Simulation summary

PBEsol predicts that CuAu-ordered GaAlAs2 (P-4m2) (+2.4% biaxial strain in the (110) plane, other dimensions held) has a mean nearest-neighbor separation of 2.500 Å, a smallest first-neighbour distance of arsenic of 2.498 Å and a longest center-to-vertex distance in the As coordination polyhedron of 2.506 Å.
PBEsol gives zinc-blende Si0.5Ge0.5 an elastic constant C44 of 69.69 GPa, a Hill-averaged Poisson ratio of 0.214, a Vickers hardness (empirical model) of 8.658 GPa, a speed of sound (longitudinal, polycrystalline) of 6.325 km s⁻¹, a polycrystalline shear wave velocity of 3.815 km s⁻¹ and a Debye temperature (elastic) of 453.6 K.
LAK predicts that Cu2SrGe2 (I4/mmm) has a D(E) averaged from about 0.2 eV below to about 0.2 eV above E_F of 0.306 states/eV per atom.
GLLB-SC gives wurtzite ZnO a m_h* (harmonic average over directions) of 0.578 m₀. In the lab, ZnO (P63mc) shows a hole mass of 0.59 m_e (wurtzite, single value).
LDA predicts that B1 ScN (ε_[110] = +0.8%, uniaxial) has a computed band gap E_g of 0.00 eV. Experiment gives unstrained ScN (Fm-3m) a band gap of 0.9 eV.
HSE06 predicts that VB2 (R-3m) (lattice parameters set to MoB2 values) has a computed band gap E_g of 0.00 eV. When unstrained VB2 (phase not stated) is measured, the band gap is 0 eV (metallic, no gap).
PBEsol gives zinc-blende BeTe a volume of 22.0 Å^3/atom.
PBEsol gives ordered Ta0.25Nb0.75P (C2) a B_0 of 208 GPa.
PBEsol predicts that ScB2 (P6/mmm) (lattice parameters set to YB2 values) has an elastic constant C13 of -5.60 GPa, an elastic constant C33 of 210.2 GPa, an elastic constant C44 of 102.2 GPa, a Hill-averaged Poisson ratio of 0.028, a speed of sound (longitudinal, polycrystalline) of 9.139 km s⁻¹ and a polycrystalline shear wave velocity of 6.369 km s⁻¹.
r2SCAN gives face-centered cubic Pt ([110] axis strained by +4.5%, remaining dimensions unchanged) a D(E) averaged from about 0.2 eV below to about 0.2 eV above E_F of 1.750 states/eV per atom, a mean magnitude of the group velocity on the Fermi surface of 4.254 10⁵ m/s, a direction-averaged ω_p of 8.599 eV, a direction-averaged resistivity scaling figure of merit (ρ_0λ) of 3.842 10⁻¹⁶ Ω m², an elastic strain energy of 26.45 meV per atom and a uniaxial tensile stress (negative in compression) of 11.18 GPa. Experimentally, unstrained Pt (Fm-3m) has a plasma energy of 5.15 eV (Drude fit by eye to infrared optical constants).
GW (G0W0 from PBE) predicts that zinc-blende ZnSe (F-43m) (+1% biaxial strain in the (110) plane) has a computed direct gap E_g,dir of 2.254 eV. In experiments on unstrained ZnSe (zincblende, F-43m), the band gap is 2.7 eV (298 K).
PBEsol gives Ge5Sn (I-4m2) (remark: without LO-TO splitting) a highest optical phonon frequency at Γ of 264 1/cm.